DFT results

Task: estimate the DFT-PBE result for Zr₂Co₂BiSb (No. 115) (remark: doubtful).
Answer: static dielectric constant 29.2

Task: estimate the DFT-r2SCAN result for CuAu-ordered Al₀.₅Ga₀.₅N.
Answer: static dielectric constant 8.9

Q: What does DFT-PBEsol give for SnGe₂N₄ (No. 11) (remark: doubtful)?
A: The static dielectric constant is 12.9.

Task: estimate the DFT-PBEsol result for ordered Mg₀.₇₅Zn₀.₂₅F₂ (No. 71).
Answer: static dielectric constant 5.9

Q: What does DFT-PBE give for AlGa₂N₃ (No. 36)?
A: The static dielectric constant is 10.1.

Task: estimate the DFT-PBE result for ZnInGaTe4 (I-4) (remark: doubtful).
Answer: static dielectric constant 13.9

Task: estimate the PBE+D3(BJ) result for Si₃GeC₂O₄ (No. 5).
Answer: static dielectric constant 7.2

Task: estimate the DFT-PBEsol result for BiNbO4 (I41/amd).
Answer: static dielectric constant 88.1
In the lab, BiNbO4 (phase not stated) shows a static permittivity of 43 (ceramic, at microwave frequency, Nb may be partly substituted by V).

Q: What does DFT-PBEsol give for alpha-quartz GeO₂ (No. 154)?
A: The static dielectric constant is 6.4.
In the lab, GeO2 (P42/mnm) shows a static permittivity of 14.5 (single crystal, in the basal plane, infrared reflectance).

Task: estimate the DFT-PBEsol result for Sr₂GaVO₆ (No. 225).
Answer: static dielectric constant 58.6

Q: What does DFT-r2SCAN give for BeCd₂Te₃ (No. 44)?
A: The static dielectric constant is 10.4.

Task: estimate the DFT-PBEsol result for SnPbZrTiO₆ (No. 160).
Answer: static dielectric constant 75.9

Q: What does DFT-PBEsol give for AlBN2 (Cm)?
A: The static dielectric constant is 9.4.

Q: What does DFT-PBE give for GaAlB₄N₆ (No. 156)?
A: The static dielectric constant is 9.3.

Task: estimate the DFT-PBEsol result for BaSrTi₂O₆ (No. 160).
Answer: static dielectric constant 123.1
As measured, Ba0.5Sr0.5TiO3 (alloy, Pm-3m) has a static permittivity of 1164 (dielectric measurement at 1 kHz).

Q: What does DFT-PBEsol give for Al₃P₂As (No. 156)?
A: The static dielectric constant is 10.9.